Calculated properties

We ran r2SCAN meta-GGA on ordered Ga0.5Al0.5As0.5Sb0.5 (P3m1, No. 156) and found that its electron band mass is 0.16 m0.

We ran DFT (PBEsol) on niobium carbide (NbC) (P-62m, No. 189) and found that its density of states within about 0.4 eV of the Fermi energy is 0.625 states/eV per atom and its highest zone-center phonon frequency of the computed cell is 772.4 cm-1.

When La2Pt4ZnAg3 (C222, No. 21) is calculated with PET-MAD-S 1.6 (machine-learned potential), the heat of formation is -0.7 eV/atom.

When Rb2NaIrF6 (Fm-3m, No. 225) is calculated with ωB97X, the calculated direct band gap is 10.17 eV.

As measured, BaCu2GeS4 (P31) at ambient pressure has a volume of 21.65 Å³/atom (diffraction). When BaCu2GeS4 (P3_121, No. 152) (at 3 GPa) is calculated with r2SCAN meta-GGA, the cell volume per atom is 21 Å³ per atom.

We ran r2SCAN meta-GGA on Ti2VMoN2 (Imm2, No. 44) (-3% uniaxial strain along [001], other dimensions held) and found that its density of states within about 0.2 eV of the Fermi energy is 0.638 states/eV per atom, its energy relative to the unstrained structure is 9.110 meV/atom and its σ_uniaxial (tensile > 0) is -8.313 GPa.

When Bi3SbSe2Te4 (R3m) is calculated with rVV10, the heat of formation is -0.2 eV/atom.

When Y2SeS2 (C2/m) is calculated with WC (remark: doubtful: it includes the strain energy of another functional's geometry), the ΔE_mix vs. C2/m Y2Se3 and C2/m Y2S3 is -2.746 meV/atom.